Calculations on LiCs2SbI6 (Amm2) with PBE yield a formation energy per atom of -1.10 eV atom⁻¹. Calculations on SnSb2S2Te2 (R-3m) with PBEsol yield a formation energy per atom of -0.13 eV atom⁻¹. Calculations on Al7InN4P4 (Cm) with PBEsol yield a formation energy per atom of -0.72 eV atom⁻¹. Calculations on Mg3SSeTe (Imm2) with PBEsol yield a formation energy per atom of -1.12 eV atom⁻¹. As measured, HfTiO4 (orthorhombic alpha-PbO2 type, disordered, Pbcn) has a formation enthalpy of -2034 kJ/mol (powder, 298 K, oxide-melt solution calorimetry with tabulated oxide enthalpies). With PBE, we obtain for HfTiO4 (Pmn21) a formation energy per atom of -3.19 eV atom⁻¹. Calculations on Ga4CdAs4S (R3m) with PET-OMat-S (machine-learned potential) yield a formation energy per atom of -0.39 eV atom⁻¹. With PBE, we obtain for Mo2Se3Te (Cm) (remark: doubtful: it includes the strain energy of another functional's geometry) a formation energy per atom of -0.54 eV atom⁻¹. With PET-MAD-S 1.6 (machine-learned potential), we obtain for ZnHgCu2 (Pmmm) a formation energy per atom of 0.04 eV atom⁻¹. With TPSS, we obtain for SnTiHf2Y4O14 (C2/m) a formation energy per atom of -3.34 eV atom⁻¹. In experiments on PtGe (Pnma), the formation enthalpy is -90.79 kJ/mol (direct synthesis calorimetry). With optB88-vdW, we obtain for orthorhombic platinum monogermanide (remark: doubtful: it includes the strain energy of another functional's geometry) a formation energy per atom of -0.44 eV atom⁻¹. Calculations on Na4AgCl5 (Immm) with PBE yield a formation energy per atom of -1.57 eV atom⁻¹. With PBE, we obtain for Heusler AlMn2V (remark: doubtful) a formation energy per atom of -0.33 eV atom⁻¹. Calculations on Si2CGe (Pmn21) with revPBE+D3(BJ) (remark: doubtful: it includes the strain energy of another functional's geometry) yield a formation energy per atom of 0.10 eV atom⁻¹. Experimentally, CaC2 (C11, I4/mmm) has a formation enthalpy of -59.8 kJ/mol, or -0.207 eV/atom (298 K). Calculations on calcium carbide (Cmcm) with rSCAN (remark: doubtful: it includes the strain energy of another functional's geometry) yield a formation energy per atom of -0.13 eV atom⁻¹. With PBE+D3, we obtain for GaIn5Sb2As4 (Pm) (remark: doubtful: it includes the strain energy of another functional's geometry) a formation energy per atom of -0.21 eV atom⁻¹. With PET-OMAD-S (machine-learned potential), we obtain for Mo3V (Cmmm) a formation energy per atom of -0.06 eV atom⁻¹. Calculations on Na14Mn2O9 (P-3) with r2SCAN (remark: doubtful: it includes the strain energy of another functional's geometry) yield a formation energy per atom of -1.53 eV atom⁻¹. Calculations on Pb4S2SeTe (Cm) with PBE yield a formation energy per atom of -0.49 eV atom⁻¹. With r²SCAN+D4, we obtain for AgTe3 (Im-3m) a formation energy per atom of -0.01 eV atom⁻¹. Calculations on SnZr2Ba3O9 (Cmmm) with r2SCAN yield a formation energy per atom of -3.23 eV atom⁻¹. With PW91, we obtain for Ru9Nb2Ta (P-3m1) (remark: doubtful: it includes the strain energy of another functional's geometry) a formation energy per atom of -0.14 eV atom⁻¹. With SevenNet-l3i5 (machine-learned potential), we obtain for CoIrSi2 (Pmc21) a formation energy per atom of -0.61 eV atom⁻¹. Calculations on Pd2Ni2GeSi3 (Pm) with PBEsol yield a formation energy per atom of -0.52 eV atom⁻¹. Calculations on a sheet of ZrPtS2Se2 (Pm) (1 layer) with PBE+D3(BJ) yield a formation energy per atom of -0.78 eV atom⁻¹.